DFT results

1. LiLaTi2O6 (space group Pmm2): DFT (LDA) heat of formation -3.46 eV atom⁻¹
2. SnMoS$_{4}$ (space group Imma, #74): r²SCAN+rVV10 electronic density of states near the Fermi level (within about 0.4 eV) 0.468 states/eV per atom
3. RbFePBr (space group Cc, #9): DFT-PBEsol (remark: doubtful) smallest first-neighbour distance of rubidium 3.387 Å, longest center-to-vertex distance in the Rb coordination polyhedron 3.905 Å
4. Ba$_{2}$NiB$_{6}$O$_{12}$ (space group R$\bar{3}$, #148): rev-vdW-DF2 (remark: doubtful: it includes the strain energy of another functional's geometry) heat of formation -2.59 eV atom⁻¹
5. BN (space group Fmm2), -3% uniaxial strain along [001]: rev-vdW-DF2 (remark: without LO-TO splitting) ω$_{max}$(Γ) 1425 1/cm [measured: unstrained BN (hexagonal, AA' stacking, P63/mmc): highest zone-centre phonon 1366 cm⁻¹ (Raman spectroscopy)]
6. SnTiSSe$_{3}$ (space group P3m1, #156): PBE+D3(BJ) heat of formation -0.76 eV atom⁻¹
7. RuCoNiSi$_{6}$ (space group I4mm, #107), at 4.5 GPa: DFT-PBEsol lattice constant a 3.754 Å, cell length c 16.75 Å, mass per unit volume 5.445 g/cm³, average nearest-neighbour interatomic distance 2.308 Å, smallest first-neighbour distance of cobalt 2.275 Å, longest center-to-vertex distance in the Co coordination polyhedron 2.302 Å
8. HfSnO$_{4}$ (space group Cmmm, #65), -0.5% uniaxial strain along [001]: DFT-PBE theoretical min. direct gap 2.176 eV
9. Ag$_{2}$TaNbO$_{6}$ (space group R3, #146): revPBE (remark: doubtful: it includes the strain energy of another functional's geometry) heat of formation -1.75 eV atom⁻¹
10. TiSn$_{3}$S$_{4}$Se$_{4}$ (space group Cm, #8), +3% uniaxial strain along [100], other dimensions held: DFT-PBEsol elastic strain energy 4.147 meV/atom, axial stress under uniaxial loading (tensile positive) 1.914 GPa
11. ordered Sn$_{0.5}$Si$_{0.5}$O$_{2}$ (space group P2$_{1}$, #4): MACE-MPA-0+D3(BJ) (machine-learned potential) (remark: without LO-TO splitting) ω$_{max}$(Γ) 1043 1/cm
12. GeSi$_{5}$ (space group P3m1, #156): PET-OMat-S (machine-learned potential) heat of formation 0.01 eV atom⁻¹
13. Pd$_{2}$Ni$_{2}$SnSi$_{3}$ (space group Pm, #6): DFT-PBEsol heat of formation -0.45 eV atom⁻¹
14. SnPt$_{2}$S$_{2}$Te$_{3}$Se, free-standing 2D crystal: PBE0@PBE (remark: doubtful) EA 3.73 eV
15. Cd$_{2}$Sn$_{2}$S$_{3}$Te (space group P3m1, #156): DFT-PBEsol mass per unit volume 4.953 g/cm³, average nearest-neighbour interatomic distance 2.651 Å, lattice constant a 4.694 Å, cell length c 12.05 Å, Sn-site bond length averaged over the 4 nearest neighbours 2.724 Å
16. In3GaP4 (space group R3m): hybrid DFT (HSE06) theoretical electronic band gap 1.18 eV [measured: In0.75Ga0.25P (P63mc): band gap 1.6 eV (nanostructure, 10 K, photoluminescence assigned to band-to-band emission)]
17. K3As5O9 (space group P31m): DFT-PBEsol static dielectric constant κ 9.0
18. γ-copper monochloride, +2% uniaxial strain along [001], other dimensions held: DFT-PBEsol elastic strain energy 1.301 meV/atom, axial stress under uniaxial loading (tensile positive) 1.371 GPa
19. NaSbSeTe, free-standing 2D crystal, -1.2% uniaxial strain along a shortest lattice vector: DFT-PBEsol effective mass of electrons 0.10 mₑ
20. MgCdCu$_{4}$Si$_{2}$Se$_{8}$ (space group Pm, #6), +2% biaxial strain in the (001) plane, other dimensions held: DFT-PBEsol directionally averaged hole effective mass (harmonic mean) 0.241 mₑ, elastic strain energy 8.008 meV/atom, average in-plane stress (σ$_{xx}$ + σ$_{yy}$)/2 (tensile > 0) 2.891 GPa
21. GeC$_{5}$Si$_{2}$ (space group Cm, #8), +1% uniaxial strain along [100]: DFT-PBE average volume per atom 9.7 Å3/atom
22. Co9Cu5 (space group P3m1): DFT-PBEsol electronic density of states near the Fermi level (within about 0.4 eV) 0.893 states/eV per atom, electron spin polarization in an energy window around E$_{F}$ -53.00 %, largest atomic spin magnetic moment 1.595 μ_B
23. Cd$_{6}$S$_{3}$SeTe$_{2}$ (space group P3m1, #156), +1% biaxial strain in the (11-20) plane: DFT (LDA) elastic strain energy 1.165 meV/atom, average in-plane stress (σ$_{xx}$ + σ$_{yy}$)/2 (tensile > 0) 0.740 GPa
24. Y$_{3}$Sc$_{2}$InN$_{6}$ (space group P2/m, #10), +1.5% uniaxial strain along [100]: DFT-PBE elastic strain energy 2.439 meV/atom, axial stress under uniaxial loading (tensile positive) 3.874 GPa